Calculated properties

According to DFT-PBEsol, CrSi2-type TaGe<sub>2</sub> has a formation energy from the elements of -0.32 eV/atom.
According to DFT-r2SCAN, monoclinic ordered In<sub>0.5</sub>Al<sub>0.25</sub>Ga<sub>0.25</sub>P [Cm] has a formation energy from the elements of -0.49 eV/atom.
At the optB86b-vdW level, monoclinic ordered Hf<sub>0.5</sub>Ti<sub>0.5</sub>Si [P2<sub>1</sub>/m] (remark: doubtful: it includes the strain energy of another functional's geometry) shows a formation energy from the elements of -0.78 eV/atom.
At the PW91 level, W3MoSe3S3Te2 [Pm] (remark: doubtful: it includes the strain energy of another functional's geometry) shows a formation energy from the elements of -0.54 eV/atom.
At the DFT (LDA) level, InGaS2 [P63mc] (remark: doubtful: it includes the strain energy of another functional's geometry) shows a formation energy from the elements of -0.64 eV/atom.
At the revTPSS level, monoclinic AlB<sub>3</sub>N<sub>2</sub>P<sub>2</sub> [P2<sub>1</sub>/m] (remark: doubtful: it includes the strain energy of another functional's geometry) shows a formation energy from the elements of -0.25 eV/atom.
According to DFT-PBE, an atomically thin sheet of hexagonal NbO<sub>2</sub> [P6<sub>3</sub>/mmc] (1-layer) (remark: doubtful: it includes the strain energy of another functional's geometry) has a formation energy from the elements of -2.18 eV/atom.
According to SevenNet-0 (machine-learned potential), perovskite NaSbO<sub>3</sub> [Pnma] has a formation energy from the elements of -1.59 eV/atom.
At the DFT-PBE level, cubic Ta<sub>4</sub>InTe<sub>4</sub>Se<sub>4</sub> [F-43m] shows a formation energy from the elements of -0.55 eV/atom.
At the PET-OMat-S (machine-learned potential) level, tetragonal IrCuAl<sub>4</sub> [I422] shows a formation energy from the elements of -0.41 eV/atom.
At the PET-OMat-S (machine-learned potential) level, orthorhombic TaWMo [Fmm2] shows a formation energy from the elements of -0.08 eV/atom.
At the DFT-r2SCAN level, monoclinic ordered Sn<sub>0.2</sub>Si<sub>0.4</sub>Ge<sub>0.4</sub> [Cm] shows a formation energy from the elements of 0.07 eV/atom.
According to SevenNet-0 (machine-learned potential), triclinic ordered Ba<sub>0.5</sub>Sr<sub>1.5</sub>In<sub>2</sub>O<sub>5</sub> [P1] has a formation energy from the elements of -2.13 eV/atom.
According to DFT-r2SCAN, tetragonal CuInTe<sub>2</sub> [I-42d] has a formation energy from the elements of -0.37 eV/atom. Experiment gives it a formation enthalpy of -107.1 kJ/mol.
According to r²SCAN+SOC, rhombohedral Ta<sub>2</sub>C [R-3m] (remark: doubtful: it includes the strain energy of another functional's geometry) has a formation energy from the elements of -0.58 eV/atom. Experimentally, Ta2C (P-3m1) has a formation enthalpy of -47.2 kcal/mol, or -0.682 eV/atom (298 K).
According to PET-MAD-S 1.6+D3(BJ) (machine-learned potential), Mg2Cd3HgTe6 [C2] has a formation energy from the elements of -0.66 eV/atom.
At the SCAN level, monoclinic Nb<sub>2</sub>SeS<sub>3</sub>Br<sub>4</sub> [Cm] (remark: doubtful: it includes the strain energy of another functional's geometry) shows a formation energy from the elements of -1.01 eV/atom.
At the DFT-PBE level, trigonal ScIn<sub>2</sub>Y<sub>3</sub>Al<sub>6</sub>N<sub>12</sub> [P31m] shows a formation energy from the elements of -0.98 eV/atom.
According to vdW-DF-C09, tetragonal FeSe [P4/nmm] (remark: doubtful: it includes the strain energy of another functional's geometry) has a formation energy from the elements of -0.14 eV/atom. Experiment gives it a formation enthalpy of -69 kJ/mol (298 K).
According to DFT-PBE, PdPtGe2 [Pmc21] (remark: doubtful: it includes the strain energy of another functional's geometry) has a formation energy from the elements of -0.45 eV/atom.
At the DFT-PBEsol level, monoclinic Na<sub>4</sub>GeO<sub>3</sub> [Cc] shows a formation energy from the elements of -1.48 eV/atom.
At the DFT (LDA) level, trigonal CsBiRe<sub>2</sub>O<sub>8</sub> [P-3m1] shows a formation energy from the elements of -1.80 eV/atom.
At the PET-OMAD-S (machine-learned potential) level, trigonal Nb<sub>6</sub>C<sub>5</sub>N [P-31m] shows a formation energy from the elements of -0.71 eV/atom.
At the SevenNet-l3i5+D3(BJ) (machine-learned potential) level, monoclinic ordered Hf<sub>0.5</sub>Zr<sub>0.5</sub>O<sub>2</sub> [P2<sub>1</sub>/m] shows a formation energy from the elements of -3.48 eV/atom.
According to DFT-PBEsol, orthorhombic KHg<sub>2</sub> [Imma] has a formation energy from the elements of -0.27 eV/atom. Measurements on KHg2 (Imma) find a formation enthalpy of -18.5 kcal/mol (orthorhombic, 298 K).
According to DFT (LDA), chalcopyrite GaP<sub>0.5</sub>As<sub>0.5</sub> has a formation energy from the elements of -0.35 eV/atom.
According to DFT-PBEsol, trigonal ordered ZnS<sub>0.5</sub>Te<sub>0.5</sub> [P3m1] has a formation energy from the elements of -0.54 eV/atom.
At the rSCAN level, Al3InBP5 [Cm] (remark: doubtful: it includes the strain energy of another functional's geometry) shows a formation energy from the elements of -0.48 eV/atom.
According to DFT-r2SCAN, ZrN [P63/mmc] (remark: doubtful: it includes the strain energy of another functional's geometry) has a formation energy from the elements of -1.94 eV/atom. Experimentally, ZrN (Fm-3m) has a formation enthalpy of -365.3 kJ/mol (298 K, NIST-JANAF thermochemical tables).
According to DFT-PBE, alpha-MoSi<sub>2</sub> (remark: doubtful: it includes the strain energy of another functional's geometry) has a formation energy from the elements of -0.48 eV/atom. Measurements on it find a formation enthalpy of -131.5 kJ/mol (tetragonal).
According to SevenNet-0 (machine-learned potential), thortveitite (Sc<sub>2</sub>Si<sub>2</sub>O<sub>7</sub>) has a formation energy from the elements of -3.21 eV/atom.
At the DFT-PBE level, an atomically thin sheet of ScSb<sub>3</sub>Te<sub>6</sub> shows a formation energy from the elements of -0.39 eV/atom.